Simulation summary

compound & symmetry & system & functional & remark & result & lab value \\
\hline
orthorhombic SrAg₂SnSe₄ & I222 & - & r2SCAN+rVV10 and r2SCAN & - & maximum e33 over all directions 0.05 C/m²; maximum longitudinal piezoelectric strain coefficient 1.5 pC/N; highest shear-mode piezoelectric charge coefficient 9.8 pC/N; magnitude of dh 0.0 pC/N; largest longitudinal open-circuit electric field per unit uniaxial stress 11.7 mV m/N; largest squared thickness coupling factor 0.0 % & - \\
monoclinic In₃AsSe₃ & Cm & electrons in the conduction band & r2SCAN with spin–orbit coupling & The undoped crystal's own electrons and holes change the coefficient by 10 μV/K or more up to 10¹⁸ per cm³ at 600 K and up to 10¹⁸ at 900 K, and the second set's often at heavier doping and lower temperature too. Those values hang on the gap, and on giving electrons and holes the same relaxation time. r2SCAN usually makes a gap too narrow. HSE06 gives these bands a gap of 0.91 eV & Seebeck coefficient α for a doping density of 1e+18/cm³ at 300 K -212 μV/K; Seebeck coefficient α for a doping density of 1e+19/cm³ at 300 K -72 μV/K; Seebeck coefficient α for a doping density of 1e+20/cm³ at 300 K -22 μV/K & - \\
cubic ScF₃ & - & electrons in the conduction band & r2SCAN with spin–orbit coupling & - & Seebeck coefficient α for a doping density of 1e+18/cm³ at 600 K -816 μV/K; Seebeck coefficient α for a doping density of 1e+19/cm³ at 600 K -617 μV/K; Seebeck coefficient α for a doping density of 1e+20/cm³ at 600 K -419 μV/K; Seebeck coefficient α for a doping density of 1e+21/cm³ at 600 K -222 μV/K & - \\
orthorhombic TaNiTe₅ & Cmcm & electrons in the conduction band & HSE06 with spin–orbit coupling & - & Seebeck coefficient α for a doping density of 1e+18/cm³ at 300 K -1 μV/K; Seebeck coefficient α for a doping density of 1e+19/cm³ at 300 K -1 μV/K; Seebeck coefficient α for a doping density of 1e+20/cm³ at 300 K 0 μV/K; Seebeck coefficient α for a doping density of 1e+21/cm³ at 300 K -1 μV/K & - \\
CuInTe2 & Pmn21 & at 300 K & r2SCAN+rVV10 & - & κL,a 6.0 W/m·K; lattice thermal conductivity κl in the b direction 4.8 W/m·K; κL along c 5.0 W/m·K & CuInTe2 (I-42d): thermal conductivity = 5.5 W/(m K) (polycrystal, 300 K), thermal conductivity = 5.9 W/(m K) (300 K, less the electrons' part, lattice part) \\
tetragonal ZnTiN₂ & I4̄2d & - & r²SCAN & - & max. phonon frequency 818 cm⁻¹; highest longitudinal-optic mode frequency at the Brillouin zone centre 818 cm⁻¹; phonon band centre 391 cm⁻¹; equivalent Debye temperature for the first phonon frequency moment 750 K; widest gap in the phonon density of states 69 cm⁻¹; zero-point energy 72.7 meV atom⁻¹ & - \\
monoclinic SrMgP₂O₇ & P2₁/c & T = 600 K & r²SCAN & - & lattice component of thermal conductivity (κl) 1.4 W/m·K; isotopically pure lattice thermal conductivity 1.4 W/m·K; lattice thermal conductivity including grain-boundary scattering (100 nm grains) 1.4 W/m·K; thermal diffusivity due to phonons 0.52 mm²/s; volumetric specific heat at constant volume 2.80 MJ/(m³ K); heat-capacity-weighted phonon–phonon linewidth in per cent of frequency 4.4 & - \\
orthorhombic Zn₂NBr & Pna2₁ & - & r²SCAN & - & constant-volume specific heat (Cv, 298 K) 0.374 kJ/(kg K) & - \\